{"formula": "trigonal HfW3Mo2N6", "sg": "P-3m1, #164", "case": "at 16 GPa", "xc": "PBEsol", "cell volume per atom [Å^3/atom]": 10}
{"formula": "monoclinic TaNb4C5", "sg": "C2/m, #12", "case": "+1.5% uniaxial strain along [010]", "xc": "PET-OMAD-S (machine-learned potential)", "cell volume per atom [Å^3/atom]": 11}
{"formula": "VNbO4", "sg": "Cmmm", "case": "+1% biaxial strain in the (010) plane", "xc": "PBEsol", "cell volume per atom [Å^3/atom]": 11}
{"formula": "triclinic Sn2Si7C", "sg": "P1, #1", "case": "-2.4% biaxial strain in the (001) plane", "xc": "PBEsol", "remark": "doubtful: it relaxed to a cell whose proportions differ from the given one's by over 8%", "cell volume per atom [Å^3/atom]": 19}
{"formula": "tetragonal Cs3NbO8", "sg": "I-42m, #121", "xc": "PBEsol", "cell volume per atom [Å^3/atom]": 19}
{"formula": "2H-WSe2", "xc": "r2SCAN+rVV10", "cell volume per atom [Å^3/atom]": 21, "lab value": "volume = 20.15 Å³/atom (diffraction)"}
{"formula": "rhombohedral Ti5C2N3", "sg": "R-3m, #166", "case": "-2% biaxial strain in the (0001) plane", "xc": "GFN1-xTB (tight binding)", "cell volume per atom [Å^3/atom]": 9}
{"formula": "cubic MgAg", "sg": "Pm-3m, #221", "xc": "rev-vdW-DF2", "cell volume per atom [Å^3/atom]": 18, "lab value": "volume = 16.85 Å³/atom (diffraction)"}
{"formula": "PbZnSSe", "sg": "P3m1", "case": "at 4 GPa", "xc": "WC", "cell volume per atom [Å^3/atom]": 26}
{"formula": "rhombohedral Sc4Al3N7", "sg": "R-3m, #166", "case": "-3% biaxial strain in the (0001) plane", "xc": "r2SCAN", "cell volume per atom [Å^3/atom]": 10}
{"formula": "trigonal AuGaS2", "sg": "P-3m1, #164", "xc": "PET-OMat-S (machine-learned potential)", "cell volume per atom [Å^3/atom]": 18}
{"formula": "rhombohedral Sc2TaNbSe6", "sg": "R3, #146", "case": "at 0.5 GPa", "xc": "PET-OMAD-S (machine-learned potential)", "cell volume per atom [Å^3/atom]": 21}
{"formula": "Ga3AlAs4", "sg": "Cm", "xc": "PET-OMat-S (machine-learned potential)", "cell volume per atom [Å^3/atom]": 24}
{"formula": "cubic IrCoAl2", "sg": "Fm-3m, #225", "xc": "PBE", "cell volume per atom [Å^3/atom]": 13}
{"formula": "hexagonal NdAuPb", "sg": "P63mc, #186", "xc": "PBEsol", "cell volume per atom [Å^3/atom]": 25}
{"formula": "tetragonal K2SbNbO6", "sg": "P4/mmm, #123", "case": "at 5 GPa", "xc": "PET-MAD-S 1.6+D3(BJ) (machine-learned potential)", "cell volume per atom [Å^3/atom]": 12}
{"formula": "Ca3PSb", "sg": "Pmm2", "case": "-2.25% biaxial strain in the (010) plane", "xc": "PBE", "cell volume per atom [Å^3/atom]": 34}
{"formula": "zinc-blende GaSb", "sg": "F-43m", "xc": "optB88-vdW", "cell volume per atom [Å^3/atom]": 31}
{"formula": "monoclinic Ca2In2O5", "sg": "C2/c, #15", "xc": "r2SCAN", "cell volume per atom [Å^3/atom]": 14}
{"formula": "GaAlNP", "sg": "Pm", "xc": "PET-OMat-S (machine-learned potential)", "cell volume per atom [Å^3/atom]": 16}
{"formula": "trigonal YAl2N3", "sg": "P-3m1, #164", "xc": "PBE", "cell volume per atom [Å^3/atom]": 11}
{"formula": "rhombohedral HgZnSTe", "sg": "R3m, #160", "case": "at 8 GPa", "xc": "Stillinger-Weber (force field)", "cell volume per atom [Å^3/atom]": 24}
{"formula": "hexagonal Mo2SSe3", "sg": "P-6m2, #187", "xc": "GFN1-xTB (tight binding)", "remark": "doubtful: it relaxed to a cell whose proportions differ from the given one's by over 8%", "cell volume per atom [Å^3/atom]": 20}
{"formula": "hexagonal Li2ZrMoO4", "sg": "P-6m2, #187", "xc": "SevenNet-l3i5 (machine-learned potential)", "cell volume per atom [Å^3/atom]": 11}